Calculated properties

| Compound | Symmetry | Method | Remark | Formation enthalpy [eV/atom] | experimental value |
|---|---|---|---|---|---|
| Nb2Ca2O7 | Cmc2_1 | PBEsol | - | -3.04 | Nb2Ca2O7 (P21): formation enthalpy -3346 kJ/mol (298.15 K) |
| Al3In3NSb5 | Pm | PBE+D4 | doubtful: it includes the strain energy of another functional's geometry | 0.01 | - |
| ScGe2SbTe5 | P3m1 | rVV10 | - | -0.40 | - |
| AgK5Se3 | P-62m | LDA | doubtful: it includes the strain energy of another functional's geometry | -0.92 | - |
| Ti2YLaO6 | Fm-3m | PBEsol | - | -3.22 | - |
| AlRbF4 | P4/mmm | PET-MAD-S 1.6 (machine-learned potential) | - | -3.67 | - |
| BAl3As3Sb | Ima2 | SevenNet-0 (machine-learned potential) | - | -0.16 | - |
| CTe3O | Cm | rev-vdW-DF2 | - | 0.42 | - |
| Al3YO6 | R3 | MACE-MPA-0 (machine-learned potential) | - | -3.22 | - |
| HfSi3C4 | P3m1 | r²SCAN+rVV10 | doubtful: it includes the strain energy of another functional's geometry | -0.25 | - |
| NiMn | P4/mmm | BLYP | doubtful: it includes the strain energy of another functional's geometry | -0.09 | - |
| Zn5HgSe3Te3 | P3m1 | PET-OMAD-S+D3(BJ) (machine-learned potential) | - | -0.36 | - |
| Ti4S7Se | R3m | optB88-vdW | doubtful: it includes the strain energy of another functional's geometry | -1.50 | - |
| Ti2PbEuO6 | P4/mmm | PBEsol | - | -2.86 | - |
| Sn6In3PdAu2 | Cm | r2SCAN | doubtful: it includes the strain energy of another functional's geometry | -0.06 | - |
| Pb2RbCsBr6 | P4/mmm | PBE+D3(BJ) | doubtful: it includes the strain energy of another functional's geometry | -1.45 | - |
| NiAs2 | C2/c | PBE | - | -0.13 | - |
| CaCl2-type CaBr2 | - | r2SCAN | doubtful: it includes the strain energy of another functional's geometry | -2.42 | formation enthalpy -682.8 kJ/mol, or -2.359 eV/atom |
| InScN2 | R-3m | r2SCAN | - | -1.06 | - |
| CuPt2Co6Fe5 | P4mm | r2SCAN | doubtful: it includes the strain energy of another functional's geometry | -0.16 | - |
| α-ZrSi | Pnma | revTPSS | doubtful: it includes the strain energy of another functional's geometry | -1.07 | formation enthalpy -37 kcal/mol (FeB type, 298 K) |
| Ca4Co3BC4 | C2/m | PBE | - | -0.04 | - |
| Co2Zr7Ho2Ge4 | P4/mbm | PBE | - | -0.59 | - |
| BiMg3H3 | Pm-3m | PET-MAD-S 1.6 (machine-learned potential) | - | 0.35 | - |